compound; space group; system; measured; functional; remark; result
Al4NbZr; F-43m, No. 216; ε_biax = -0.5% in the (001) plane; -; HSE06 hybrid DFT; without LO-TO splitting; highest Γ-point phonon frequency 523 cm^-1
PdIrGe; P63mc; -; -; DFT (PBEsol); -; ρ(300 K) 10 uOhm cm
Ni2Pt4ZrHf; I4/mmm, No. 139; -; -; PET-OMat-S (machine-learned potential); -; "shear sound speed (polycrystalline) 2.523 km/s; Debye temperature from elastic constants 337.3 K"
isoferroplatinum (Pt3Fe); -; ε_biax = +0.8% in the (001) plane; -; PBEsol+DMFT; not the ground state; "largest screened d-shell local moment in the paramagnetic phase 2.916 μ_B; largest instantaneous d-electron local moment 3.052 μ_B"
HfGa2MgO6; R3, No. 146; -; -; r2SCAN meta-GGA; -; mean atomic volume 10 Å^3/atom
Zn3CdTe3Se; Pmm2, No. 25; -; -; HSE06 hybrid DFT; -; "theoretical density 5.535 g/cc; average nearest-neighbor distance 2.607 Å; length of lattice vector a 4.333 Å; lattice parameter b 8.727 Å; c lattice constant 6.111 Å; average bond length from Se to its 4 closest atoms 2.529 Å"
ordered MgSe0.5Te0.5; P3m1, No. 156; +6.75% [0001]/[1-100] shear strain; -; AM05; -; "strain energy 4.902 meV/atom; shear stress τ 0.770 GPa"
GaSc2N3; Pmmm, No. 47; -; -; r2SCAN meta-GGA; -; mean atomic volume 11 Å^3/atom
AlLaPAs; Cc, No. 9; in the unit cell of InAlPAs; -; r2SCAN50; -; calculated minimum direct band gap 3.197 eV
IrAuSe2; R-3m, No. 166; -; -; DFT-LDA; -; average electron effective mass 0.25 m0
SrNbNO2; I4cm; -0.5% uniaxial strain along [110]; unstrained SrNbNO2 (perovskite, I4/mcm): band gap = 1.8 eV (powder, UV-vis diffuse reflectance spectroscopy); DFT-LDA; -; calculated minimum direct band gap 1.476 eV
AlB3N4; P-4m2; -; -; r2SCAN meta-GGA; without LO-TO splitting; highest Γ-point phonon frequency 1184 cm^-1
MgCu2Al; C2/m; -; -; DFT (PBEsol); -; mean atomic volume 14 Å^3/atom
AlCa2Ba; P4/mmm, No. 123; -; -; DFT (PBEsol); -; "direction-averaged ρλ 15.29 10⁻¹⁶ Ω m²; ρλ perpendicular to the c-axis 14.48 10⁻¹⁶ Ω m²; c-axis resistivity–mean free path product 17.21 10⁻¹⁶ Ω m²; isotropic Poisson ratio (VRH) 0.208; longitudinal sound velocity vl (polycrystalline) 3.681 km/s; shear sound speed (polycrystalline) 2.236 km/s"
BiYCsH; P3m1, No. 156; in the unit cell of CsInBiH; -; SCAN0; -; calculated minimum direct band gap 3.146 eV
Ba2MoZnN; P4/mmm; -; -; DFT (PBEsol); -; compression modulus 52 GPa